compound & space group & system & experiment & functional & result \\
\hline
AgInSe2 & R-3m & -1.5% uniaxial strain along [1-100] & AgInSe2 (α-NaFeO2 type, R-3m): a = 3.947, c = 19.884 Å (300 K, high-pressure phase, metastable at 1 bar); unstrained AgInSe2 (chalcopyrite, I-42d): density 5.81 g/cm³ (X-ray) & r²SCAN & unit-cell edge length a 3.924 Å; c-axis lattice parameter 20.01 Å; mass per unit volume 7.040 g/cm3; average nearest-neighbour interatomic distance 2.784 Å; minimum distance from Se to its nearest neighbors 2.759 Å; longest Se–neighbour distance in the first coordination sphere 2.870 Å \\
Y$_{2}$ZrP$_{3}$ & I4/mmm & - & - & r²SCAN & unit-cell edge length a 3.920 Å; c-axis lattice parameter 16.57 Å; mass per unit volume 4.722 g/cm3; average nearest-neighbour interatomic distance 2.718 Å; minimum distance from Zr to its nearest neighbors 2.677 Å; longest Zr–neighbour distance in the first coordination sphere 2.772 Å \\
NiCuGaAl & F$\bar{4}$3m & - & - & r²SCAN & unit-cell edge length a 5.819 Å; mass per unit volume 7.379 g/cm3; average nearest-neighbour interatomic distance 2.520 Å \\
Ba2Bi3 & Immm & - & a = 4.819, b = 7.989, c = 9.982 Å (293 K, diffraction, on the paper's own axes) & r²SCAN & unit-cell edge length a 4.809 Å; b 7.981 Å; c-axis lattice parameter 10.25 Å; mass per unit volume 7.607 g/cm3; average nearest-neighbour interatomic distance 3.450 Å; minimum distance from Ba to its nearest neighbors 3.685 Å \\